* K₂Zn₅As₄ (Cmcm): DFT (r2SCAN) volume 21.5 Å³/atom [lab value: volume 21.57 Å³/atom (173 K, diffraction)]
* hessite (Ag₂Te), (304̄) surface plane: RPBE (remark: relaxed again to a volume 10% larger than its try's) adsorption energy of CO by RPBE -0.17 eV
* BaPd₂Bi₂ (P2₁/m), (100) surface plane: DFT (r2SCAN) (remark: on (100), with the saddle 0.66 eV below the gas) barrier to splitting gaseous H2S in r2SCAN 0.00 eV
* NaBiF₆ (R3̄): r²SCAN+rVV10 density 4.88 g/cm³, energy above competing phases -69 meV/atom, cohesive energy 3.49 eV/atom
* LiCu (Fd3̄m), (331) surface plane: DFT (r2SCAN) surface energy 0.87 J/m2
* AgIn₂ (Fm3̄m), (110) surface plane: DFT (r2SCAN) surface energy 0.63 J/m2
* ScTiSb (P4/nmm), (001) surface plane: DFT (r2SCAN) surface energy 0.92 J/m2
* In2Ti2O7 (Fd-3m), (211) surface: DFT (r2SCAN) (remark: perhaps lowered by a distortion) surface energy 1.01 J/m2